Within DFT (PBEsol), CsRbCl2 (space group P-3m1) (+2% biaxial strain in the (0001) plane) is found to have a static ε_r of 6.1.

Within DFT (PBE), scandium orthoaluminate perovskite (space group No. 62) ((001) plane strained biaxially by +2.4%) is found to have a static ε_r of 21.4.

Within DFT (PBEsol), KH2PO3S (space group No. 8) ((010) plane strained biaxially by -0.5%) is found to have a static ε_r of 6.9.

Within DFT (PBEsol), the yttrium scandium aluminum nitride YSc2Al2N5 (space group No. 166) is found to have a static ε_r of 37.1.

Within DFT (PBEsol), zinc orthosilicate (space group No. 55) is found to have a static ε_r of 16.3. As measured, Zn2SiO4 (willemite, R-3) has a static permittivity of 6.5 (ceramic, microwave frequency, up to 97% dense, sintered at 1340 C).

lanthanum lutetium oxide (space group No. 156) ((0001) plane strained biaxially by +0.75%) was studied in DFT (PBEsol), where its static ε_r equals 21.9. Experimentally, unstrained LaLuO3 (perovskite, Pnma) has a static permittivity of 22 (single crystal).

Within DFT-LDA, the cesium silver yttrium fluoride Cs2AgYF6 (space group No. 225) is found to have a static ε_r of 12.3.

Na3LiI4 (space group P-43m) was studied in PW91, where its static ε_r equals 4.6.

aluminium nitride (uniaxially strained by +3% along [11-20]) was studied in DFT (PBEsol), where its static ε_r equals 8.9. Experimentally, unstrained AlN (wurtzite, P63mc) has a static permittivity of 8.5 (300 K).

Within DFT (PBE), ordered Sn0.5Si0.5O2 (space group No. 65) ((001) plane strained biaxially by +1.5%) is found to have a static ε_r of 14.4.

the lanthanum scandium aluminum oxide La2ScAlO6 (space group No. 148) was studied in DFT (PBEsol), where its static ε_r equals 33.7.

sodium octafluoroprotactinate (space group No. 139) (+2.4% strain along [001], no Poisson relaxation) was studied in DFT (PBEsol), where its static ε_r equals 7.3.

Within DFT (PBEsol), ordered AlP0.2As0.8 (space group No. 160) ((0001) in-plane biaxial strain of +1%, no out-of-plane cell relaxation) is found to have a static ε_r of 11.5.

Ba2HfTiO6 (space group Fm-3m) was studied in DFT (PBEsol), where its static ε_r equals 73.2. As measured, BaHf0.5Ti0.5O3 (alloy, cubic perovskite, Pm-3m) has a static permittivity of 90 (film, approximate, annealed at 700 C).

Within DFT (PBEsol), ordered Mg0.75Zn0.25O (space group No. 221) is found to have a static ε_r of 12.7.

Within DFT (PBEsol), WZ aluminium arsenide (uniaxially strained by -1.2% along [11-20]) is found to have a static ε_r of 11.5. Experimentally, unstrained AlAs (F-43m) has a static permittivity of 10.06 (300 K, derived from the measured refractive index).